First-principles data

compound; space group; system; expt.; functional; remark; result
Ge2As2STe4; Cm; on the lattice of Ge2In2STe4; -; r2SCAN meta-GGA; -; "nearest-neighbor distance averaged over all atoms 2.608 Å; mean distance d_avg of the 6 nearest atoms from the As site 2.956 Å"
SnHf2O6; P-3m1, #164; under 5 GPa; -; DFT (PBEsol); -; hole effective mass (harmonic mean over directions) 0.972 m₀
GeSiO4; Cmmm, #65; -1% biaxial strain parallel to (100); -; DFT (PBE); without LO-TO splitting; highest-frequency Γ mode without LO–TO splitting 868 cm^-1
GaAlAs2; P3m1; -; -; DFT (PBEsol); -; average volume per atom 22.8 Å³/atom
InAlGaScO6; R3, #146; under uniaxial strain of +1.5% in the [0001] direction; -; SevenNet-0+D3(BJ) (machine-learned potential); -; "E(ε) − E(0) 1.558 meV/atom; applied uniaxial stress (σ > 0 for tension) 3.082 GPa"
CaCdPF; P4/nmm; -; -; DFT-LDA; -; average volume per atom 17.1 Å³/atom
BAl2P2As; Imm2; -; -; DFT (PBEsol); without LO-TO splitting; highest-frequency Γ mode without LO–TO splitting 687 cm^-1
Co3Pr2Ge5; Ibam, #72; -; -; DFT (PBE); -; enthalpy of formation -0.57 eV atom⁻¹
Ga7P3Sb4; R3m; +1% uniaxial strain along [0001]; -; PET-OMat-S (machine-learned potential); -; "E(ε) − E(0) 0.762 meV/atom; applied uniaxial stress (σ > 0 for tension) 0.969 GPa"
Ti3HfO8; Cm, #8; -; -; DFT (PBEsol); -; "lattice parameter a 12.49 Å; lattice parameter b 3.833 Å; c lattice constant 8.722 Å; mass per unit volume 4.998 g/cm3; nearest-neighbor distance averaged over all atoms 1.854 Å; β (conventional cell) 134.3 deg"
Yb2SO; P4/mmm, #123; -; -; MACE-MPA-0+D3(BJ) (machine-learned potential); -; "single-crystal elastic constant C44 23.12 GPa; ν_VRH 0.310; vL (polycrystal) 4.256 km s⁻¹; polycrystalline shear wave velocity 2.233 km s⁻¹; Debye temperature from elastic wave velocities 286.8 K"
Sc5SbSe9; -; ultrathin sheet; -; DFT (PBEsol); -; "nearest-neighbor distance averaged over all atoms 2.635 Å; vertical distance between the top and bottom atoms 6.486 Å; lattice parameter a 3.841 Å; lattice parameter b 20.05 Å; mean distance d_avg of the 6 nearest atoms from the Sc site 2.706 Å"
Ga2CoFe; P2_1, #4; -; -; DFT (PBEsol); -; "electronic density of states near the Fermi level (within about 0.2 eV) 0.945 states/eV per atom; spin polarisation near the Fermi level -31.41 %; maximum atom-resolved spin moment 1.909 μB"
RuNiAl4; R-3m; on the lattice of RuNiSi4; -; r2SCAN meta-GGA; -; "nearest-neighbor distance averaged over all atoms 2.351 Å; mean distance d_avg of the 10 nearest atoms from the Al site 2.606 Å"
PtS2 (platinum(IV) sulfide); P-3m1, #164; +2% biaxial strain parallel to (0001); PtS2 (P-3m1): highest zone-centre phonon 343 cm⁻¹ (film, Raman); DFT-LDA; without LO-TO splitting; highest-frequency Γ mode without LO–TO splitting 354 cm^-1
InFe3O6; R3, #146; -; -; PET-OMat-S (machine-learned potential); -; average volume per atom 11.2 Å³/atom
lithium formate monohydrate (LiCH3O3); -; -0.5% biaxial strain parallel to (001); -; PBE+D3(BJ); without LO-TO splitting; highest-frequency Γ mode without LO–TO splitting 3387 cm^-1
Cu3AgO2; Cmce, #64; +2% biaxial strain parallel to (001); -; r2SCAN+D3(BJ); -; me* 1.47 m₀
Ga4NPAs2; Amm2, #38; Imm2 atomic arrangement with 50% mixed pairs; -; DFT (PBEsol); -; average volume per atom 18.9 Å³/atom
CsSb2Se4; P-1, #2; -; -; r2SCAN meta-GGA; -; hole effective mass (harmonic mean over directions) 0.568 m₀
SnGeSeTe; Pm; +3.6% shear strain between [100] and [010]; -; DFT-LDA; -; calculated Eg 0.17 eV
SnZnNiFe; P4mm, #99; -; -; DFT (PBE); -; magnetization M 0.62 Bohr magnetons per atom
cubic perovskite NbBaO3; -; (001) biaxial strain, ε∥ = -3%, ε⊥ = 0; -; MACE-MPA-0 (machine-learned potential); -; "E(ε) − E(0) 33.83 meV/atom; average in-plane normal stress (+ tensile, − compressive) -13.96 GPa"
Fe3Mn; C2/m, #12; -; -; MEAM (force field); -; lowest zone-centre optic mode frequency (negative when imaginary) 103.3 cm^-1
TaSbBr; P3m1; -; -; rev-vdW-DF2; -; average volume per atom 24.2 Å³/atom
HgO (mercury oxide); P3_221, #154; under uniaxial strain of +0.75% in the [1-100] direction; -; MACE-MPA-0+D3(BJ) (machine-learned potential); -; "E(ε) − E(0) 0.140 meV/atom; applied uniaxial stress (σ > 0 for tension) 0.354 GPa"
face-centered cubic gold; -; -; volume 16.96 Å³/atom (diffraction); DFT (PBEsol); -; average volume per atom 17.0 Å³/atom
SnS2 (tin(IV) sulfide); Fd-3m, #227; under uniaxial strain of +1.6% in the [111] direction; -; DFT (PBE); -; me* 0.40 m₀
Mo2S3Se; P3m1; -2% uniaxial strain along [0001]; Mo2S3Se (alloy, P63/mmc): optical gap 1.79 eV (1 layer, photoluminescence); DFT (PBE); -; calculated Eg 0.57 eV
ZnMgNI; R3m, #160; -; -; MACE-MPA-0 (machine-learned potential); -; average volume per atom 17.4 Å³/atom
BaSrF4; R-3m; -; -; DFT (PBEsol); -; static dielectric constant 8.0
BiAs5Se2Te7; -; ultrathin sheet; -; BLYP; -; ionization potential (IP) 4.72 eV